DFT results

According to GGA-PBEsol, HfTaSi4 [P2/c] has a density of states within about 0.4 eV of the Fermi energy of 0.249 states/eV per atom.
At the LDA level, TaSi7C4Ge4 [P3m1] shows a density of states within about 0.4 eV of the Fermi energy of 0.285 states/eV per atom.
According to rev-vdW-DF2, FeI2 [P-3m1] (-4.5% biaxial strain in the (0001) plane, other dimensions held) (remark: doubtful: the average over energy may be far from the value at the Fermi level itself, and can even change the other way) has a density of states within about 0.4 eV of the Fermi energy of 1.066 states/eV per atom.
At the PW91 level, ZrTaNb4N6 [P3m1] shows a density of states within about 0.4 eV of the Fermi energy of 0.450 states/eV per atom.
According to GGA-PBEsol, MnFe2Co4Ni5 [Pmmm] (+2.4% uniaxial strain along [001]) has a density of states within about 0.4 eV of the Fermi energy of 1.049 states/eV per atom, a spin polarization ratio near the Fermi energy of -19.81 %, a highest spin magnetic moment among all atomic sites of 2.703 μB and a longitudinal stress in uniaxial tension (+) or compression (−) of 3.920 GPa.
At the GGA-PBE level, NbV3O8 [Pmmm] (+4.5% shear strain between [100] and [010]) shows a density of states within about 0.4 eV of the Fermi energy of 0.524 states/eV per atom, a spin polarization ratio near the Fermi energy of 86.33 % and a highest spin magnetic moment among all atomic sites of 1.277 μB.
At the r²SCAN+D3(BJ) level, CuGaSe2 [Pmn21] shows a density of states within about 0.4 eV of the Fermi energy of 0.052 states/eV per atom.
According to PW91, TiCo6Ge6 [P6/mmm] has a density of states within about 0.4 eV of the Fermi energy of 0.766 states/eV per atom.
At the rev-vdW-DF2 level, AlB2N3 [P3m1] (remark: doubtful: the average over energy may be far from the value at the Fermi level itself, and can even change the other way) shows a density of states within about 0.4 eV of the Fermi energy of 0.179 states/eV per atom.
According to GGA-PBE, Li6In5Ga [P3m1] has a density of states within about 0.4 eV of the Fermi energy of 0.192 states/eV per atom.
According to GGA-PBE, HfWO4 [Pc] (+3% uniaxial strain along [001], other dimensions held) has a density of states within about 0.4 eV of the Fermi energy of 0.379 states/eV per atom, a strain energy of 11.49 meV per atom and a longitudinal stress in uniaxial tension (+) or compression (−) of 10.92 GPa.
According to LDA, Sn6O [P-31c] has a density of states within about 0.4 eV of the Fermi energy of 0.482 states/eV per atom.
At the GGA-PBEsol level, HfZrTi2Ge4Si4 [C222] (+1.5% uniaxial strain along [010]) shows a density of states within about 0.4 eV of the Fermi energy of 0.364 states/eV per atom, a strain energy of 3.300 meV per atom and a longitudinal stress in uniaxial tension (+) or compression (−) of 4.929 GPa.
At the LDA level, spinel MgV2O4 (remark: not the ground state; doubtful) shows a density of states within about 0.4 eV of the Fermi energy of 0.697 states/eV per atom and a spin polarization ratio near the Fermi energy of 68.50 %.
According to PBE+D3(BJ), Mo3ReS4Se4 [P-6m2] has a density of states within about 0.4 eV of the Fermi energy of 0.249 states/eV per atom, a spin polarization ratio near the Fermi energy of 18.07 % and a highest spin magnetic moment among all atomic sites of 0.410 μB.
In experiments on CsMn2P2 (I4/mmm), the ordered moment is 2.94 μB (for Mn, at 3.5 K, by neutron diffraction, on a powder). According to r²SCAN, CsMn2P2 [I4/mmm] (spins ferromagnetic) has a density of states within about 0.4 eV of the Fermi energy of 0.516 states/eV per atom, a spin polarization ratio near the Fermi energy of -41.80 % and a highest spin magnetic moment among all atomic sites of 2.031 μB.
At the GGA-PBEsol level, ordered GaP0.5Sb0.5 [R3m] shows a density of states within about 0.4 eV of the Fermi energy of 0.064 states/eV per atom.
According to r²SCAN, LaPt2B [P6222] (+3% biaxial strain in the (0001) plane) has a density of states within about 0.4 eV of the Fermi energy of 0.334 states/eV per atom.
According to GGA-PBE, WNbRh3Al7 [P312] (remark: doubtful) has a density of states within about 0.4 eV of the Fermi energy of 0.676 states/eV per atom.
According to GGA-PBEsol, Co10Pd5Ni [Pm] (-1% uniaxial strain along [001]) has a density of states within about 0.4 eV of the Fermi energy of 0.942 states/eV per atom, a spin polarization ratio near the Fermi energy of -66.10 %, a highest spin magnetic moment among all atomic sites of 1.859 μB, a strain energy of 1.161 meV per atom and a longitudinal stress in uniaxial tension (+) or compression (−) of -3.184 GPa.
According to GGA-PBEsol, Pt2Mo2SeTe7 [Pm] has a density of states within about 0.4 eV of the Fermi energy of 0.451 states/eV per atom.
At the GGA-PBE level, Ir3Ni5Ge2Si6 [Pm] (+1% biaxial strain in the (001) plane) shows a density of states within about 0.4 eV of the Fermi energy of 0.310 states/eV per atom, a strain energy of 2.138 meV per atom and an average in-plane stress (tensile positive) of 2.507 GPa.
At the LDA level, manganese gallium nitride (Mn3GaN) [Pm-3m] (no spin) shows a density of states within about 0.4 eV of the Fermi energy of 1.430 states/eV per atom.
At the GGA-PBEsol level, Ni3GeSi2 [P21/m] (+1% biaxial strain in the (001) plane) shows a density of states within about 0.4 eV of the Fermi energy of 0.308 states/eV per atom, a strain energy of 1.814 meV per atom and an average in-plane stress (tensile positive) of 2.408 GPa.